Simulation summary

| crystal | symmetry | case | functional | remark | result | observed |
|---|---|---|---|---|---|---|
| BaPtGa | P63/mmc, No. 194 | constrained to the SrPtGa lattice | r²SCAN | - | mean nearest-neighbor separation 2.781 angstrom; average distance from the Ba site to its 12 nearest neighbors 3.353 angstrom | - |
| ZrGa2 | P6/mmm, No. 191 | shear strain of +4.5% between the [0001] and [11-20] directions | LDA | doubtful | average electron speed at the Fermi level 4.680 10⁵ m/s | - |
| Mn3Ga | Fm-3m, No. 225 | - | r²SCAN | not the ground state | cell volume per atom 14.6 Å³/atom | - |
| BeZnGe2As4 | I-4, No. 82 | uniaxial strain ε = -0.5% along [110] | HSE06 | - | theoretical smallest direct gap 1.559 eV; strain-induced change in total energy 0.215 meV atom⁻¹; uniaxial stress (+ tensile, − compressive) -0.649 GPa | - |
| HgGa4P4Se | R3m, No. 160 | +1.5% isotropic strain within the (0001) plane | PBEsol | - | frequency of the lowest Γ-point optical mode (negative values denote imaginary frequencies) 24.18 cm⁻¹ | - |
| beta-lead dioxide | P42/mnm, No. 136 | uniaxial strain ε = -1.5% along [100] | MACE-MPA-0 (machine-learned potential) | - | strain-induced change in total energy 0.582 meV atom⁻¹; uniaxial stress (+ tensile, − compressive) -0.834 GPa | - |
| VO | P-62m | - | MN15-L | - | theoretical band-gap energy 0.00 eV | - |
| Al4SiC4 | P63mc | - | r²SCAN | - | frequency of the lowest Γ-point optical mode (negative values denote imaginary frequencies) 84.84 cm⁻¹ | - |
| FeBi2 | I4/mcm | - | LDA (VWN) | - | density of states within about 0.2 eV of the Fermi energy 1.007 states/eV per atom; DOS spin polarization near EF -59.77 %; largest single-site spin moment (m_max) 2.347 μB | - |
| CaIrO3-type magnesium metasilicate | - | uniaxial strain ε = +2% along [010] | PBEsol | without LO-TO splitting | ω_max(Γ) 805 cm⁻¹ | unstrained MgSiO3 (R-3): highest zone-centre phonon 802 cm⁻¹ (powder, 293 K, Raman spectroscopy) |
| Mo3Co | Pm-3n | - | LDA+SOC | doubtful | magnetic moment 0.26 μB per atom | - |
| calcium squarate (CaC4O4) | I41/amd, No. 141 | - | r²SCAN+D3(BJ) | without LO-TO splitting | ω_max(Γ) 2285 cm⁻¹ | - |
| BaSr2WO6 | C2/m | - | r²SCAN | - | effective mass of electrons 0.88 m_e | - |
| NaLiSe | R-3m | - | r²SCAN | - | ΔEf -1.23 eV atom⁻¹ | - |
| In2Ga2AlAs5 | I-4m2, No. 119 | - | r²SCAN | - | lattice parameter a 4.127 angstrom; cell length c 29.30 angstrom; density ρ 5.130 g/cc; mean nearest-neighbor separation 2.502 angstrom | - |
| Cd2HfSnO6 | R3 | - | LDA | - | cell volume per atom 12.2 Å³/atom | - |
| Bi2Te2O7 | C2/m | -1% uniaxial strain along [100] | DSH | - | theoretical band-gap energy 4.36 eV | - |
| SrAuSb | P63/mmc, No. 194 | - | PBEsol | - | theoretical band-gap energy 0.00 eV | - |
| K2PdS2 | Immm | - | r²SCAN+D3(BJ) | - | frequency of the lowest Γ-point optical mode (negative values denote imaginary frequencies) 94.66 cm⁻¹; average electronic part of the relative permittivity 5.222; n∞ (orientational average) 2.285 | - |
| YPdZn2Al | Imm2 | - | HSEsol | - | B0 95 GPa | - |
| MgTl2SiTe4 | I-42m | +3% uniaxial strain along [100] | HSE06 | - | cell length c 6.998 angstrom; density ρ 6.142 g/cc; mean nearest-neighbor separation 2.809 angstrom; shortest Mg–X distance (X in the first shell) 2.817 angstrom; longest Mg–X distance (X = first-shell neighbor) 2.817 angstrom; mean transverse strain ε_trans -0.760 % | - |
| SrCd3S4 | P4/mmm, No. 123 | - | HSE06 | - | theoretical smallest direct gap 1.714 eV | - |
| Cd3HgS2Se2 | R3m, No. 160 | shear strain of +1.12% between the [0001] and [11-20] directions | r²SCAN | - | strain-induced change in total energy 0.142 meV atom⁻¹; tangential stress 0.149 GPa | - |
| magnesium selenide (MgSe) | R3m, No. 160 | - | HSE12 | - | theoretical smallest direct gap 3.961 eV | MgSe (zinc blende, F-43m): band gap 4.05 eV (300 K) |
| Ta3Si2 | P4/mbm, No. 127 | - | HSE06 | - | theoretical band-gap energy 0.00 eV | - |
| Nb7Mo | P4/mmm, No. 123 | - | r²SCAN | - | density of states within about 0.2 eV of the Fermi energy 1.285 states/eV per atom | - |
| Sc2S | P4/nmm, No. 129 | +0.75% isotropic strain within the (100) plane | HSE06 | - | frequency of the lowest Γ-point optical mode (negative values denote imaginary frequencies) 117.6 cm⁻¹ | - |
| SrCa5Te6 | C2/m, No. 12 | - | MACE-MPA-0 (machine-learned potential) | - | frequency of the lowest Γ-point optical mode (negative values denote imaginary frequencies) 64.69 cm⁻¹ | - |
| SrMgZn2Ge2 | P-3m1, No. 164 | - | r²SCAN+rVV10 | - | cell volume per atom 20.5 Å³/atom | - |
| In4GaPAs4 | Imm2 | - | optPBE-vdW | - | cell volume per atom 28.1 Å³/atom | - |
| LaAu2Cd2 | I4/mmm, No. 139 | - | PET-OMat-S (machine-learned potential) | - | cell volume per atom 24.1 Å³/atom | - |
| Ca2Ir3As | R-3m, No. 166 | - | SevenNet-l3i5 (machine-learned potential) | - | cell volume per atom 18.3 Å³/atom | - |